DFT results

NbS₅W (Pm); r2SCAN+rVV10; formation energy from the elements: -0.9 eV/atom
LuO₃Rh (C2/c), nonmagnetic calculation; r2SCAN; formation energy from the elements: -2.4 eV/atom; vs expt.: LuO3Rh (Pnma): formation enthalpy = -1180 kJ/mol (at 298 K, by a solid-electrolyte electrochemical cell)
B₄MnTm (Pbam); r2SCAN; formation energy from the elements: -0.7 eV/atom
HfZr₂ (P6₃/mmc); r2SCAN; formation energy from the elements: 0.0 eV/atom